Simulation summary

According to PET-OMAD-S (machine-learned potential), TiWN [Cm] has a formation energy of -1.01 eV/atom. According to GGA-PBE, TiVP2 [Imm2] (biaxially strained by +0.8% in the (010) plane) has a lattice constant a of 3.224 angstrom, a unit-cell edge length b of 3.237 angstrom, a unit-cell parameter c of 11.19 angstrom, a density of 4.570 g/cc, a mean distance to the closest neighbouring atom of 2.437 angstrom and a shortest P–neighbor distance in the first coordination shell of 2.396 angstrom. At the PBE+D3(BJ) level, MgZnO2 [P3m1] shows a volume per atom of 12.1 A^3/atom. According to GGA-PBE, InF3 [Pm-3m] (lattice parameters set to ScF3 values) has a mean distance to the closest neighbouring atom of 2.035 angstrom and a mean bond length between the In site and its 6 nearest neighbours of 2.035 angstrom. At the MACE-MPA-0 (machine-learned potential) level, Cs2InBiCl6 [P4/mmm] shows a modulus of rigidity (Hill average) of 6.66 GPa, a Hill-averaged Young's modulus of 17.94 GPa, a stiffness matrix element C11 of 49.78 GPa, a stiffness matrix element C12 of 6.67 GPa, a stiffness matrix element C13 of 6.90 GPa and a stiffness matrix element C33 of 37.42 GPa. At the GGA-PBEsol level, FeO [Fm-3m] (uniaxial strain ε = +1.5% along [111]) shows a lattice constant a of 4.253 angstrom, a density of 6.207 g/cc, a mean distance to the closest neighbouring atom of 2.126 angstrom, a shortest Fe–neighbor distance in the first coordination shell of 2.126 angstrom, a longest center-to-vertex distance in the Fe coordination polyhedron of 2.126 angstrom and a ⟨ε⊥⟩ of -0.624 %. Experimentally, unstrained FeO (wüstite, Fm-3m) has a = 4.307 Å (actual composition about Fe0.95O) and a density of 5.7 g/cm³. According to GGA-PBEsol, W4CoNi [R-3m] has a formation energy of 0.75 eV/atom. At the GGA-PBEsol level, ScAlB2N4 [P3m1] shows a hole conductivity effective mass (directional harmonic mean) of 0.829 m0. According to GGA-PBE, TiBiMn2O6 [R3] has an electronic DOS g(EF) of 0.506 states/eV per atom, a spin polarisation near the Fermi level of -100 % and a maximum atom-resolved spin moment of 3.905 Bohr magnetons. At the GGA-PBE level, wurtzite GaN [P63mc] shows a formation energy of -0.47 eV/atom. Measurements on it find a formation enthalpy of -160 kJ/mol (298 K, thermochemical tables). At the PBE+D3(BJ) level, alpha-NaAlO2 [R-3m] shows an effective mass of electrons of 0.39 m0. At the GGA-PBE level, LaBiAl2O6 [R32] shows a hole conductivity effective mass (directional harmonic mean) of 1.874 m0.